Simulation summary

beta-InSe (space group P63/mmc); optB86b-vdW; total energy with respect to the R3m structure 1.66 meV atom⁻¹
MnPbSTe (space group R3m); PBEsol (remark: not the ground state); ΔE_f -0.14 eV per atom
CrTaS4 (space group P-6m2, #187); rev-vdW-DF2; electronic DOS in a window of about ±0.2 eV centered on the Fermi energy 0.430 states/eV per atom
GaTe, sheet; PBE+D4; calculated lowest direct band-gap energy E_dir 1.975 eV
AlB5As6 (space group P-6m2, #187); HSE06; calculated band-gap energy 0.83 eV
MgCd3Zn4O8 (space group P3m1); PBEsol; lattice parameter a 6.719 Å; lattice constant c 5.485 Å; volumetric mass density 5.816 g/cm3; mean NN distance 2.003 Å; shortest Zn–neighbor distance in the first coordination shell 1.954 Å; longest center-to-vertex distance in the Zn coordination polyhedron 2.040 Å
cinnabar-type mercury selenide, (0001) biaxial strain, ε = +2.25%; PBE+D3(BJ); V/N 26.5 A^3/atom; vs observed: unstrained HgSe (F-43m): volume = 28.15 Å³/atom (diffraction)
filled skutterudite LaOs4As12; PET-MAD-S 1.6 (machine-learned potential); ΔE_f -0.44 eV per atom
VNbMo2 (space group P2/m, #10); PBEsol (remark: without LO-TO splitting); highest Γ-point phonon frequency 276 cm^-1
Al7P3As2Sb2 (space group R3m, #160); GFN1-xTB (tight binding) (remark: without LO-TO splitting); highest Γ-point phonon frequency 460 cm^-1
CsI (space group Fm-3m), +3% biaxial strain in the (001) plane, other dimensions held; PBEsol; mean NN distance 3.822 Å; shortest Cs–neighbor distance in the first coordination shell 3.822 Å; longest center-to-vertex distance in the Cs coordination polyhedron 3.937 Å
ordered InGa0.5Al0.5O3 (space group R3, #146); r2SCAN; calculated band-gap energy 2.54 eV